{"formula": "Rh3Cu2Ag2", "sg": "Cmcm", "xc": "DFT (LDA)", "magnetic moment per atom [Bohr magnetons per atom]": 0.00}
{"formula": "GdMnRuPb2", "sg": "I-4m2", "xc": "SOGGA11", "magnetic moment per atom [Bohr magnetons per atom]": 0.77}
{"formula": "TaWMo2Co12", "sg": "P-6m2", "case": "under biaxial strain of -1% in the (0001) plane", "xc": "DFT (r2SCAN)", "magnetic moment per atom [Bohr magnetons per atom]": 0.39}
{"formula": "Pd2Fe3Co2", "sg": "Cm", "case": "on the lattice of Mn2Fe3Co2", "xc": "DFT (PBEsol)", "magnetic moment per atom [Bohr magnetons per atom]": 1.55}
{"formula": "MnGe4S5", "sg": "I4", "case": "lattice parameters set to MnGe4Se5 values", "xc": "DFT (LDA)", "magnetic moment per atom [Bohr magnetons per atom]": 0.50}
{"formula": "CuZn2P2O8", "sg": "P-1", "case": "-2.4% biaxial strain in the (100) plane", "xc": "hybrid DFT (HSE06)", "magnetic moment per atom [Bohr magnetons per atom]": 0.08}
{"formula": "Co3Cu3Sn2", "sg": "Pmmm", "xc": "DFT (PBEsol)", "magnetic moment per atom [Bohr magnetons per atom]": 0.14}
{"formula": "plutonium tribromide", "case": "two-dimensional crystal", "xc": "HSE12", "magnetic moment per atom [Bohr magnetons per atom]": 1.25}
{"formula": "UCu2Si2", "sg": "P4/nmm", "case": "under biaxial strain of +1% in the (100) plane", "lab value": "unstrained UCu2Si2 (I4/mmm): saturation moment per atom = 0.31 μB (single crystal, 4.2 K, magnetisation)", "xc": "DFT (PBEsol)", "magnetic moment per atom [Bohr magnetons per atom]": 0.44}
{"formula": "Ag2TlFeS4", "sg": "I-4", "xc": "DFT (PBEsol)", "magnetic moment per atom [Bohr magnetons per atom]": 0.47}
{"formula": "NiO", "sg": "Pm-3m", "xc": "DFT (PBEsol)", "remark": "not the ground state; doubtful: the cell isn't fully relaxed", "magnetic moment per atom [Bohr magnetons per atom]": 0.96}
{"formula": "URh2Ge2", "sg": "I4/mmm", "case": "+2.4% uniaxial strain along [100], other dimensions held", "xc": "DFT (r2SCAN)", "magnetic moment per atom [Bohr magnetons per atom]": 0.04}
{"formula": "MgMnMo2O8", "sg": "P2", "case": "+1% (010) biaxial strain, out-of-plane dimension fixed", "xc": "mTASK", "magnetic moment per atom [Bohr magnetons per atom]": 0.42}
{"formula": "UAgSb2", "sg": "P4/nmm", "xc": "DFT (PBEsol)", "magnetic moment per atom [Bohr magnetons per atom]": 0.62}
{"formula": "YMnNi4", "sg": "F-43m", "xc": "DFT (LDA)", "magnetic moment per atom [Bohr magnetons per atom]": 0.89}
{"formula": "Mn4CoPtNi4", "sg": "P4/m", "xc": "r²SCAN+rVV10", "remark": "not the ground state; doubtful: it relaxed to a cell whose proportions differ from the given one's by over 8%", "magnetic moment per atom [Bohr magnetons per atom]": 2.02}